Q: What does MACE-MPA-0 (machine-learned potential) give for PbSnSe3 in Amm2, no. 38 (remark: doubtful: it relaxed to a cell whose proportions differ from the given one's by over 8%; without LO-TO splitting)?
A: The highest phonon wavenumber at q = 0 (without LO–TO splitting) is 138 cm-1.

Q: What does DFT-HSE06 give for ReFe in Pmma, no. 51?
A: The electronic density of states near the Fermi level (within about 0.2 eV) is 0.632 states/eV per atom and the mean Fermi velocity ⟨vF⟩ is 5.358 10⁵ m/s.

Q: What does SCAN+rVV10 give for ordered Hg0.4Cd0.6S0.2Se0.8 in R3m, no. 160 (remark: doubtful: it includes the strain energy of another functional's geometry)?
A: The formation energy from the elements is -0.47 eV atom⁻¹.

Task: estimate the PET-MAD-S 1.6 (machine-learned potential) result for ordered Sr2AsCl0.5Br0.5 in P-1, no. 2 (at 3 GPa).
Answer: volume 29.2 Å3/atom

Q: What does HSE06+D3 give for C4H8CuN2O4 in P21/c, no. 14 (at 4 GPa)?
A: The largest local spin magnetic moment μ_spin is 0.710 μ_B.

Task: estimate the LDA (VWN) result for NbS2 in Pa-3.
Answer: electronic density of states near the Fermi level (within about 0.4 eV) 0.982 states/eV per atom

Q: What does r²SCAN+SOC give for Ba4Ge in I4/m?
A: The formation energy from the elements is -0.31 eV atom⁻¹.

Q: What does HSE06+D3(BJ) give for tellurium disulfide in P63/mmc, no. 194?
A: The theoretical minimum direct band gap is 1.310 eV and the ΔE relative to P212121 is 232.3 meV atom⁻¹.

Q: What does DFT-HSE06 give for MgTa2S4 in Imm2 (at 4 GPa)?
A: The theoretical band gap is 0.56 eV.

Q: What does WC give for Co2Fe2PtNi3 in I4mm?
A: The magnetic moment per atom is 1.41 μB per atom.

Q: What does DFT (LDA) give for cubic NaTaO3 in Pm-3m (remark: doubtful)?
A: The orientationally averaged effective hole mass (harmonic average) is 1.582 mₑ.

Task: estimate the DFT-HSE06 result for Lu2AsBi in P4/nmm, no. 129.
Answer: formation energy from the elements -0.88 eV atom⁻¹

Task: estimate the PET-OMat-S (machine-learned potential) result for Ta15Ru in Pm-3m, no. 221.
Answer: volume 17.9 Å3/atom

Task: estimate the DFT (LDA) result for PuGe3 in Pm-3m (remark: not the ground state).
Answer: volume 17.7 Å3/atom

Task: estimate the r²SCAN+D4 result for cesium uranyl chloride in C2/m, no. 12.
Answer: volume 29.1 Å3/atom
In experiments on it, the volume is 29.24 Å³/atom (diffraction).

Task: estimate the BEEF-vdW result for AuAgSn4 in P4/mmm.
Answer: electronic density of states near the Fermi level (within about 0.4 eV) 0.477 states/eV per atom

Q: What does SCAN give for ordered Sc0.25In0.5Al0.25N in P4/mmm, no. 123?
A: The orientationally averaged effective hole mass (harmonic average) is 0.449 mₑ.

Task: estimate the PET-OMAD-S (machine-learned potential) result for SiSb2Te4 in R-3m (R-3m order with 20% unlike pairs) (remark: doubtful: it includes the strain energy of another functional's geometry).
Answer: ΔE relative to the R-3m ordered structure (40% unlike pairs) 0.964 meV atom⁻¹

Q: What does DFT-PBEsol give for NaP3O8 in C2/m, no. 12?
A: The volume is 11.3 Å3/atom.

Task: estimate the DFT-HSE06 result for MgSiB4 in Immm.
Answer: theoretical band gap 0.00 eV

Q: What does DFT-r2SCAN give for YSc2In2N5 in R3m, no. 160 (ε = +2.25% along [0001], all other strain components zero)?
A: The electron effective mass m* is 0.57 mₑ.

Task: estimate the DD-RSH-CAM result for Cs2SnCl5Br in I4mm, no. 107.
Answer: theoretical minimum direct band gap 5.292 eV

Q: What does rev-vdW-DF2 give for 1T-TiTe2 in P-3m1?
A: The bulk modulus B is 35 GPa.
Experimentally, TiTe2 (P-3m1) has a bulk modulus of 28.6 GPa (1T, CdI2-type trigonal, powder, high-pressure synchrotron XRD).

Task: estimate the DFT-PBEsol result for VGeO4 in Pmmn, no. 59.
Answer: isotropic aggregate VP 8.570 km s⁻¹, polycrystalline transverse sound velocity 4.703 km s⁻¹ and Debye characteristic temperature from elastic data 734.8 K

Task: estimate the PET-OMAD-S (machine-learned potential) result for P9Se4S2 in P-1.
Answer: volume 20.7 Å3/atom

Q: What does HSE12s give for B6As5Sb in Cm, no. 8 ((001) plane strained biaxially by +1%)?
A: The theoretical minimum direct band gap is 1.632 eV.

Q: What does DFT-r2SCAN give for Y4Zn3In in R-3m, no. 166 (+2% biaxial strain parallel to (11-20), zero out-of-plane strain)?
A: The electronic density of states near the Fermi level (within about 0.2 eV) is 0.758 states/eV per atom, the elastic strain energy is 8.339 meV atom⁻¹ and the mean in-plane stress σ∥ (positive = tensile) is 2.837 GPa.

Task: estimate the rev-vdW-DF2 result for TaMo4Se10 in P1, no. 1 (at 4.5 GPa).
Answer: electronic density of states near the Fermi level (within about 0.4 eV) 0.329 states/eV per atom

Q: What does CHGNet 0.3.0 (machine-learned potential) give for NiPt in Amm2 (+1% uniaxial strain along [001])?
A: The volume is 13.4 Å3/atom.

Q: What does r²SCAN+D3(BJ) give for rhombohedral Bi in R-3m?
A: The electronic density of states near the Fermi level (within about 0.2 eV) is 0.071 states/eV per atom.

Task: estimate the r²SCAN-L result for Sc4SnPTe2 in P2/m.
Answer: electronic density of states near the Fermi level (within about 0.2 eV) 0.406 states/eV per atom

Task: estimate the r²SCAN+D3(BJ) result for C6H4ClP3 in P-1.
Answer: volume 14.3 Å3/atom